DFT results

## rock-salt sodium iodide, under 1.5 GPa pressure
PET-OMAD-S (machine-learned potential) results
average volume per atom: 30.4 A^3/atom
observed: NaI (Fm-3m) at ambient pressure: volume 33.90 Å³/atom (diffraction)

## LaZn (Pm-3m), -1.5% biaxial strain in the (110) plane
PET-OMat-S (machine-learned potential) results
average volume per atom: 26.0 A^3/atom
observed: unstrained LaZn (Pm-3m): volume 26.37 Å³/atom (diffraction)

## tetragonal AgAl₅MoW (P4/mmm)
EAM (force field) results
average volume per atom: 17.0 A^3/atom

## MgGeN2 (R3m), -1.2% biaxial strain in the (0001) plane
PET-MAD-S 1.6 (machine-learned potential) results
average volume per atom: 11.7 A^3/atom

## AuCu3-type Bi₃La
LDA results
average volume per atom: 29.3 A^3/atom

## rock-salt BaS (Fm-3m), -0.5% biaxial strain in the (001) plane
r²SCAN results
average volume per atom: 32.8 A^3/atom
observed: unstrained BaS (Fm-3m): volume 32.58 Å³/atom (diffraction)

## trigonal BaMg₂Sb₂ (P3̄m1), under 1.5 GPa pressure
LAK results
average volume per atom: 32.4 A^3/atom
observed: BaMg2Sb2 (P-3m1) at ambient pressure: volume 31.92 Å³/atom (diffraction)

## marcasite-type osmium diantimonide
PET-OMAD-S (machine-learned potential) results
average volume per atom: 21.2 A^3/atom
observed: volume 21.24 Å³/atom (298 K, diffraction)